Computed values

Task: estimate the PET-OMat-S (machine-learned potential) result for HgZnSe2 (space group P3m1).
Answer: atomic volume 27.1 Å³ per atom

Q: What does GGA-PBE give for matlockite (PbFCl) (uniaxial [001] strain of -4.5%)?
A: The atomic volume is 21.0 Å³ per atom.
In the lab, unstrained PbFCl (P4/nmm) shows a volume of 20.32 Å³/atom (diffraction).

Q: What does GGA-PBE give for WTaHfC$_{3}$ (space group C2/c)?
A: The atomic volume is 11.3 Å³ per atom.

Q: What does GGA-PBE give for VMoB4 (space group P-6m2)?
A: The atomic volume is 8.8 Å³ per atom.

Q: What does GGA-PBE give for tantalum pentoxide (space group Cm) (uniaxial [001] strain of +3%)?
A: The atomic volume is 13.4 Å³ per atom.
Experiment gives unstrained Ta2O5 (Pmmm) a volume of 12.73 Å³/atom (diffraction).

Q: What does vdW-DF-cx give for BaSrRu2O6 (space group Amm2) (-0.5% uniaxial strain along [001])?
A: The atomic volume is 12.6 Å³ per atom.

Task: estimate the PBE+D3(BJ) result for HfTiI8 (space group P2).
Answer: atomic volume 38.1 Å³ per atom

Q: What does EAM (force field) give for WTi (space group R3)?
A: The atomic volume is 17.3 Å³ per atom.